First-principles data

Task: estimate the MACE-MPA-0 (machine-learned potential) result for monoclinic SnGeSi in Cm, #8 (+1.6% equibiaxial strain in (001), other strain components zero).
Answer: strain-induced change in total energy 5.143 meV/atom and mean in-plane stress σ∥ (positive = tensile) 1.890 GPa

Q: What does rev-vdW-DF2 give for trigonal SbBN₂ in P3̄m1, #164 (remark: without LO-TO splitting)?
A: The top zone-centre optical mode is 734 1/cm.

Q: What does SevenNet-0 (machine-learned potential) give for GeBiSbS4 in I-4m2?
A: The ΔEf is -0.18 eV/atom.

Task: estimate the r2SCAN meta-GGA result for tetragonal Cs₂NaYCl₆ (cesium sodium yttrium chloride) in P4/mmm, #123 (at 8 gigapascals) (remark: doubtful).
Answer: hole effective mass (harmonic mean over directions) 3.477 m0

Task: estimate the DFT-LDA result for hexagonal ordered In₀.₅Ga₀.₅S in P6₃mc, #186.
Answer: cell volume per atom 22.7 A^3/atom

Task: estimate the PET-MAD-S 1.6 (machine-learned potential) result for a 2D form of ScGe₂SbS₅ (in-plane εxx = εyy = +1%).
Answer: strain-induced change in total energy 1.385 meV/atom and average in-plane stress (tensile positive) 1.552 N/m

Q: What does DFT (PBEsol) give for orthorhombic HfTi₂CN₂ in Imm2, #44 (+1% [100] uniaxial strain, lateral dimensions fixed)?
A: The electronic density of states near the Fermi level (within about 0.2 eV) is 0.365 states/eV per atom, the strain-induced change in total energy is 1.585 meV/atom and the σ (uniaxial, tension positive) is 5.105 GPa.

Task: estimate the DFT (PBEsol) result for tetragonal ScSi₂TaO₈ in I4̄m2, #119.
Answer: ΔEf -3.06 eV/atom

Q: What does PBE0@PBE give for orthorhombic ordered Ge₀.₂₅Si₀.₇₅O₂ in Immm, #71 (at 2 gigapascals)?
A: The calculated Eg is 6.76 eV.

Q: What does MACE-MPA-0 (machine-learned potential) give for cubic CdTe (uniaxial strain ε = +1.6% along [001])?
A: The strain-induced change in total energy is 0.565 meV/atom and the σ (uniaxial, tension positive) is 0.321 GPa.

Task: estimate the DFT (PBEsol) result for trigonal GaB₃As₂Sb₂ in P3m1, #156 (uniaxial strain ε = -0.8% along [0001]).
Answer: calculated Eg 0.00 eV

Q: What does PET-MAD-S 1.6 (machine-learned potential) give for orthorhombic W₃GeSi₅ in Fmm2, #42 (at 12 gigapascals)?
A: The cell volume per atom is 12.9 A^3/atom.

Task: estimate the DFT (PBE) result for PtZr in Pm-3m.
Answer: electronic density of states near the Fermi level (within about 0.2 eV) 1.012 states/eV per atom and ⟨vF⟩ 5.538 10⁵ m/s

Task: estimate the DFT-LDA result for MnP-type IrSi.
Answer: ΔEf -0.74 eV/atom
As measured, it has a formation enthalpy of -134 kJ/mol (298 K).

Q: What does DFT (PBE) give for orthorhombic Sr₂BiNbO₆ (strontium bismuth niobium oxide) in Pmm2, #25 (remark: doubtful)?
A: The hole effective mass (harmonic mean over directions) is 1.147 m0.

Q: What does DFT (PBEsol) give for tetragonal KTcO₄ (potassium technetium oxide) in I4₁/a, #88 (at 3 gigapascals)?
A: The calculated smallest direct gap is 3.316 eV.

Task: estimate the r2SCAN meta-GGA result for orthorhombic TiVW₂N₂ (titanium vanadium tungsten nitride) in C222₁, #20 ((001) plane strained biaxially by -3%).
Answer: electronic density of states near the Fermi level (within about 0.4 eV) 0.387 states/eV per atom, strain-induced change in total energy 39.91 meV/atom and mean in-plane stress σ∥ (positive = tensile) -19.01 GPa

Q: What does r2SCAN+rVV10 give for trigonal AlIn₅As₂Sb₄ in P3m1, #156 (remark: doubtful: it includes the strain energy of another functional's geometry)?
A: The ΔEf is -0.22 eV/atom.

Q: What does DFT (PBE) give for hexagonal CaTe (calcium telluride) in P6₃/mmc, #194?
A: The cell volume per atom is 40.6 A^3/atom.
In experiments on CaTe (Fm-3m), the volume is 31.93 Å³/atom (diffraction).

Q: What does B3LYP give for rhombohedral YGaO₃ (yttrium gallium oxide) in R32, #155 (in the YAlO₃ lattice)?
A: The calculated Eg is 5.44 eV.

Q: What does SevenNet-l3i5 (machine-learned potential) give for C14 Cr₂Ta (at 10 gigapascals) (remark: without LO-TO splitting)?
A: The top zone-centre optical mode is 368 1/cm.

Q: What does DFT (PBEsol) give for tetragonal Rb₂TaNbO₆ (rubidium tantalum niobium oxide) in P4/mmm, #123?
A: The elastic tensor component C33 is 413.8 GPa, the elastic tensor component C44 is 107.5 GPa, the polycrystalline Poisson's ratio ν (Hill average) is 0.230, the polycrystalline P-wave velocity is 7.282 km s⁻¹, the speed of sound (shear waves, polycrystal) is 4.310 km s⁻¹ and the Debye temperature from elastic constants is 603.6 K.

Task: estimate the r2SCAN meta-GGA result for a 2D form of TiS₂ (titanium sulfide).
Answer: conduction band minimum below the vacuum level 5.76 eV

Task: estimate the PBE+U result for Co2GaAlO5 in P63/mmc.
Answer: ΔEf -2.04 eV/atom